| crystal | space group | case | expt. | theory | remark | result |
|---|---|---|---|---|---|---|
| tin antimonide (SnSb) | P4/mmm | (100) surface plane, 18.6 Å thick film | - | LDA | doubtful | density of states within about 0.2 eV of the Fermi level 0.663 states/eV per atom |
| Ga3Al3N4P2 | Cm | - | - | PBEsol | - | energy of formation -0.66 eV/atom |
| TiNb2AlC2 | P3m1 | neutral Nb vacancy (site 1 of 4), 48-atom supercell, referenced to the pure elements | - | vdW-DF-cx | doubtful: it includes the strain energy of another functional's geometry | defect formation energy 4.11 eV |
| CsCl-type AlCo | - | - | - | MACE-MPA-0 (machine-learned potential) | - | volume 11.6 Å³/atom |
| PdPb4 | Ccce | - | - | PET-MAD-S 1.6 (machine-learned potential) | - | elastic Debye temperature 114.2 K |
| Hf2TaC3 | C2/m | (100) surface, 13.6 Å film | - | PBE | - | work function 3.63 eV |
| NbW4 | I4/mmm | - | - | r²SCAN | - | density of states within about 0.4 eV of the Fermi level 0.380 states/eV per atom |
| zinc-blende Si0.5Ge0.5(110) | - | H-terminated 21.8 Å slab | - | HSE06@PBE | - | calculated smallest direct gap 1.431 eV |
| rock-salt lanthanum arsenide(110) | - | 10.9 Å thick film | - | PBE | - | density of states within about 0.2 eV of the Fermi level 0.343 states/eV per atom |
| zirconium mononitride (ZrN) | Immm | +3% biaxial strain in the (110) plane | - | r²SCAN | - | density of states within about 0.4 eV of the Fermi level 0.328 states/eV per atom |
| ordered Sn0.125Ge0.625Si0.25 | P3m1 | - | - | r²SCAN | - | lattice constant a 4.036 Å; lattice constant c 13.29 Å |
| ordered Ge0.75Si0.25 | P3m1 | - | - | PBEsol | - | lattice constant a 3.964 Å; lattice constant c 13.03 Å |
| magnesium metatitanate (MgTiO3) | - | (0001) slab, ~9 Å thick, outermost Mg replaced by Sr | - | PBEsol | - | ionization energy 3.15 eV |
| lithium calcium germanate (Li2CaGeO4) | I-42m | (100) surface plane, 12.8 Å thick film | - | PBEsol | - | mean distance to the nearest neighbour 1.875 Å; distance between the film's outermost nuclei 12.20 Å; shortest distance between two atoms 1.745 Å |
| In2AlAs3 | I-4m2 | - | - | PBE | doubtful: the gap is so narrow that the bands may be crossed or inverted | calculated band gap 0.14 eV |
| B2NP | P3m1 | neutral P-on-B antisite defect (3-fold site), 36-atom host supercell | - | PBE | - | mean outward shift of the defect site's first shell of neighbours 0.363 Å; largest shift of a host atom 0.368 Å |
| silver subfluoride (Ag2F) | P-3m1 | C substituting for F, C doping level: 25% | - | r²SCAN | doubtful | density of states within about 0.4 eV of the Fermi level 0.377 states/eV per atom |
| L10 AuAg(110) | P4/mmm | 8.2 Å thick film | - | PW91 | - | surface energy 1.12 J/m2 |
| pilsenite (Bi4Te3) | - | (11-20) surface plane, 4.4 Å thick film | - | HSEsol | - | calculated band gap 0.00 eV |
| InAl2B3N6 | Cm | - | - | PBEsol | - | energy of formation -0.76 eV/atom |
| RbO | Immm | (100) surface, 12.5 Å film | - | r²SCAN | - | surface energy 0.45 J/m2 |
| cesium sodium indium chloride (Cs2NaInCl6) | Fm-3m | (110) surface plane, 14.8 Å thick film | - | PBEsol+D3 | - | ionization energy 6.68 eV |
| Ti2NBr | P-6m2 | - | - | PBE | - | elastic Debye temperature 535.3 K |
| Li2VAlO4 | Pmmn | (100) surface, 10.1 Å film | - | CHGNet 0.3.0 (machine-learned potential) | - | surface energy 0.40 J/m2 |
| NbHfSe2Te2 | P2/m | sheet, 2 layers | - | PBEsol | - | work function 4.82 eV |
| CrMoN2 | P3m1 | C substituting for N (site 1 of 4), 25% C | - | vdW-DF | doubtful | density of states within about 0.4 eV of the Fermi level 0.519 states/eV per atom |
| ordered Mg0.25Cd0.25Zn0.5O(010) | Amm2 | 7.9 Å thick film | - | WC | - | ionization energy 5.63 eV |
| C | R-3m | - | C (Fd-3m): volume = 5.67 Å³/atom (293 K, diffraction) | LDA | - | volume 8.9 Å³/atom |
| HfTi2N3 | P-3m1 | vanadium substituting for Ti, substituted fraction x = 1/8 | - | optB88-vdW | doubtful: it includes the strain energy of another functional's geometry | substitution energy 1.60 eV |
| SiS2-type beryllium chloride | - | Se substituting for Cl, Se doping level: 25% | - | LDA | - | net spin moment of the cell 1 μB; largest spin moment on one atom 0.404 μB |
| ZrLi | P4/nmm | (100) surface, 6.0 Å film | - | PBE | doubtful: it includes the strain energy of another functional's geometry | surface energy 1.13 J/m2 |
| nickel disilicide (NiSi2) | Fm-3m | (110) surface plane, 3.8 Å thick film | - | PBEsol | - | density of states within about 0.2 eV of the Fermi level 0.326 states/eV per atom |